## C15 Ir2Gd
r2SCAN+D3 results
lattice constant a: 7.532 Å
lab value: a = 7.55 Å (diffraction)

## cesium gadolinium mercury selenide CsGdHgSe3 (Cmcm)
r2SCANh results
lattice constant a: 4.304 Å
lattice constant b: 16.082 Å
lattice constant c: 11.199 Å
lab value: a = 4.238, b = 15.73, c = 11.011 Å (153 K, diffraction, on the paper's own axes)